DFT results

Mo4S2Se5Te in Pm, no. 6, neutral tellurium-on-molybdenum antisite (TeMo) (next to 1 S, 3 Se and 2 Te), 24-atom supercell, elemental reference states by r²SCAN+D3(BJ) => E_f 5.31 eV
Sc4HfN5 in Immm, (010) surface, 6.7 Å film by PET-OMAD-S (machine-learned potential) => surface formation energy 1.48 J/m^2
barium indate (Ba2In2O5) in C2/m, no. 12, (001) slab, film 11.9 angstroms in thickness by hybrid DFT (HSE06) => CBM depth below vacuum 3.06 eV
La3Ru2Zn9 in C2/m, Ca substituting for La (17-fold site), 1 in 6 by DFT (PBEsol) => energy of substitution 0.59 eV
(110) CrRbCl3 surface in C2/c, no. 15, film 12.0 angstroms in thickness by r²SCAN+rVV10 (remark: not the ground state) => calculated bandgap 1.02 eV
Sn2Pd4ScY in R-3m, no. 166, aluminum substituting for tin (AlSn), substitution level 1/8 by hybrid DFT (HSE06) (remark: doubtful) => energy of substitution -0.11 eV
zinc diarsenide (ZnAs2) in P43212, no. 96, (001) slab, film 9.7 angstroms in thickness by r²SCAN+D3(BJ)-ATM => CBM depth below vacuum 3.57 eV
VZr5HfSb2 in Amm2, no. 38 by DFT (r2SCAN) => enthalpy of formation -0.47 eV atom⁻¹
GaIn6Ca in P4/mmm, no. 123, neutral calcium-on-gallium antisite (CaGa), 32 atoms/cell by DFT (r2SCAN) => average outward displacement of the defect's nearest neighbors 0.077 Å, largest displacement magnitude among host-lattice atoms 0.124 Å
In2TeSe in R-3m, neutral In vacancy, 28-atom cell, from the pure elements by PET-OMat-S (machine-learned potential) => E_f 0.33 eV
(11-20) TiLi2N2 surface in P-3m1, no. 164, film 4.6 angstroms in thickness by hybrid DFT (HSE06) => calculated smallest valence-to-conduction band gap at the same k-point 2.056 eV
In5P3As2 in C2/m, no. 12, tin substituting for phosphorus (SnP) (site 2 of 2), substitution level 1/9 by DFT (PBEsol) => D(E) averaged from about 0.4 eV below to about 0.4 eV above EF 0.463 states/eV per atom
Te2Se in R3m, no. 160, isolated sheet, thickness 1 layer by r²SCAN+D4 => harmonic mean of the directional hole effective masses 0.623 m_e
(100) PtEr surface in Pnma, no. 62, film 3.5 angstroms in thickness by DFT (PBEsol) => nearest-neighbor distance averaged over all atoms 2.751 Å, film thickness t from the outermost nuclear positions 2.232 Å, shortest interatomic distance 2.751 Å
In3Ni2 in P-3m1, no. 164 by hybrid DFT (HSE06) (remark: doubtful: it includes the strain energy of another functional's geometry) => enthalpy of formation -0.26 eV atom⁻¹; vs expt.: formation enthalpy = -103.6 kJ/mol (298.15 K, experimental value quoted from Schmid)
(11-20) SrLiP surface in P63/mmc, no. 194, film 6.5 angstroms in thickness by GW (G₀W₀@r²SCAN) => calculated smallest valence-to-conduction band gap at the same k-point 1.775 eV
HPbOI in C2/m, no. 12, neutral vacancy on the iodine sublattice (VI), 32-atom supercell, elemental reference states by mBEEF (remark: doubtful: it includes the strain energy of another functional's geometry) => E_f 2.60 eV
Ti5SiCN3 in Imm2, no. 44 by DFT (r2SCAN) => enthalpy of formation -1.24 eV atom⁻¹
Sr3CaAu6Ag2 in F222 by DFT (PBEsol) (remark: doubtful: the cell and its end members may not have kept one structure) => energy relative to the composition-weighted average of Sr2Au3Ag and Ca2Au3Ag in their Fmmm forms 5.043 meV/atom
(100) CoIr3 surface in Imm2, no. 44, film 6.7 angstroms in thickness by DFT (PBEsol) => D(E) averaged from about 0.2 eV below to about 0.2 eV above EF 1.600 states/eV per atom, degree of spin polarisation around EF -10.88 %, maximum local spin moment 1.695 μ_B
(11-20) Zn4Au3Rh2 surface in P-3m1, no. 164, film 8.6 angstroms in thickness by DFT (PBEsol) => surface formation energy 1.44 J/m^2
(110) HgGeSb2 surface in I-42d, no. 122, film 4.5 angstroms in thickness by r²SCAN+SOC (remark: doubtful: it includes the strain energy of another functional's geometry) => surface formation energy 0.35 J/m^2
ZrTaNb9 in Cm by PBEsol+DMFT => calculated bandgap 0.00 eV
Co3Mn2Si in Cmmm, no. 65 by DFT (PBEsol) => min. optical phonon freq. at Γ (imag. as negative) 137.5 1/cm